Calculated properties

formula & symmetry & system & method & remark & result & experiment \\
\hline
Ti2RhAl5 & C2/m, monoclinic & - & hybrid DFT (HSE06) & without LO-TO splitting & highest phonon wavenumber at q = 0 (without LO–TO splitting) 407 1/cm & - \\
rosiaite-type NiSb2O6 & P-31m & at 1.5 GPa & DFT (r2SCAN) & - & unit-cell edge length a 5.161 angstrom; c lattice constant 4.393 angstrom; calculated density 6.525 g/cm³; mean nearest-neighbor separation 2.004 angstrom; minimum first-shell distance around Ni 2.126 angstrom; largest Ni–ligand distance in the first coordination shell 2.126 angstrom & NiSb2O6 (P-31m) at ambient pressure: a = 5.076, c = 4.533 Å (powder XRD) \\
CsGeO6Br & P312 & - & DFT (r2SCAN) & doubtful: two programs disagree under PBEsol & calculated band-gap energy 2.12 eV & - \\
BeZn3TeS3 & R3m, rhombohedral & ordered Cm structure with 50% unlike-atom pairs & DFT (r2SCAN) & - & optical absorption threshold at 10 per micron 3.718 eV; reflectance at 589 nm 20.67 %; index of refraction n for 589 nm light 2.667; k at 589 nm 0.041; index of refraction n for 193 nm light 2.631; k at 193 nm 2.516 & - \\